{"compound": "Bi2Te", "space_group": "P-3m1, no. 164", "method": "PBE+D3(BJ)", "cell volume per atom [A^3/atom]": 33.5}
{"compound": "Al10VKO17", "space_group": "Cm, no. 8", "method": "PBE+U", "largest single-site spin moment (m_max) [μB]": 1.890}
{"compound": "SnSi4C5", "space_group": "I-4m2", "system": "+5.4% shear strain between [100] and [001]", "method": "PBEsol+D3", "remark": "doubtful", "hole effective mass (harmonic mean over directions) [m0]": 0.687}
{"compound": "CuPbPF", "space_group": "P4/mmm, no. 123", "method": "PET-MAD-S 1.6 (machine-learned potential)", "bulk modulus [GPa]": 64}
{"compound": "SnGe3S4", "space_group": "Pm, no. 6", "system": "+1% [100] uniaxial strain", "measured": "Ge0.75Sn0.25S (Pnma): band gap 1.4 eV (nanostructure, diffuse reflectance)", "method": "DFT (LDA)", "calculated band gap [eV]": 0.00}
{"compound": "GaV3Ta3Ge", "space_group": "R3, no. 146", "method": "DFT-PBEsol", "ΔHf [eV/atom]": -0.19}
{"compound": "Ga6In2Te3Se5", "space_group": "P3m1, no. 156", "system": "P = 0.5 GPa", "method": "PBE+D3(BJ)", "calculated smallest valence-to-conduction band gap at the same k-point [eV]": 0.314}
{"compound": "SnPbLi", "space_group": "P63/mmc, no. 194", "method": "DFT (LDA)", "C11 [GPa]": 53.10, "C12 [GPa]": 71.05, "C13 [GPa]": 9.25, "C33 [GPa]": 90.43, "C44 [GPa]": 3.90}
{"compound": "orthorhombic CaBr2", "system": "-1% [010] uniaxial strain", "method": "DFT-PBE", "calculated smallest valence-to-conduction band gap at the same k-point [eV]": 4.595}
{"compound": "Cu", "space_group": "Fm-3m", "measured": "a = 3.61 Å (fcc, 298 K), density 8940 kg/m³ (annealed)", "method": "DFT-PBEsol", "lattice parameter along the a axis [Å]": 3.566, "crystal density [g/cm^3]": 9.310, "average nearest-neighbor distance [Å]": 2.521}
{"compound": "wurtzite SnC", "space_group": "P63mc, no. 186", "method": "GW (G0W0 from PBE)", "calculated band gap [eV]": 1.50}
{"compound": "Ti2SrBaO6", "space_group": "Fm-3m, no. 225", "method": "DFT-PBEsol", "G_VRH [GPa]": 117.4, "E_Hill [GPa]": 290.2, "C11 [GPa]": 333.4, "C12 [GPa]": 108.0, "C44 [GPa]": 120.7}
{"compound": "Zn2NBr", "system": "sheet, in-plane strain: +1%, biaxial", "method": "PBEsol+SOC", "ionisation energy [eV]": 4.45}
{"compound": "Sn2GeSiO6", "space_group": "R3, no. 146", "method": "SevenNet-l3i5 (machine-learned potential)", "ΔHf [eV/atom]": -1.82}
{"compound": "W2GeSiO8", "space_group": "P3m1, no. 156", "method": "DFT-PBE", "remark": "doubtful: it includes the strain energy of another functional's geometry", "ΔHf [eV/atom]": -1.67}
{"compound": "WZnO4", "space_group": "F-43m, no. 216", "method": "HSE06@PBE", "calculated band gap [eV]": 6.69}
{"compound": "Bi2SSeTe", "space_group": "P21/m, no. 11", "method": "DFT-HSE06", "remark": "doubtful: it includes the strain energy of another functional's geometry", "energy per atom referenced to the R3m-ordered phase with 100% unlike pairs [meV/atom]": -1.280}
{"compound": "ZrOSe", "space_group": "I-4m2, no. 119", "method": "SevenNet-0 (machine-learned potential)", "ΔHf [eV/atom]": -1.64}
{"compound": "VSc2N3", "space_group": "P-3m1, no. 164", "method": "DFT-r2SCAN", "calculated band gap [eV]": 0.00}
{"compound": "PdLi2H4", "space_group": "I4/mmm, no. 139", "method": "DFT-r2SCAN", "hole effective mass (harmonic mean over directions) [m0]": 1.325}
{"compound": "BiInAu3", "space_group": "P2/m, no. 10", "system": "biaxial ε∥ = -3%, (001) plane", "method": "DFT-PBEsol", "remark": "doubtful: the k-mesh, or the interpolation on it, may be too coarse", "DOS within ~0.2 eV of EF [states/eV per atom]": 0.334}
{"compound": "CsCu3S2", "space_group": "P-3m1", "method": "MS2", "remark": "doubtful", "electron effective mass [m0]": 0.60}
{"compound": "Al2GaInAsSb3", "space_group": "Pm, no. 6", "system": "+2% [010] uniaxial strain", "method": "DFT-PBEsol", "cell volume per atom [A^3/atom]": 28.9}
{"compound": "SnCoLiO4", "space_group": "Imma, no. 74", "method": "PBE+U", "largest single-site spin moment (m_max) [μB]": 0.000}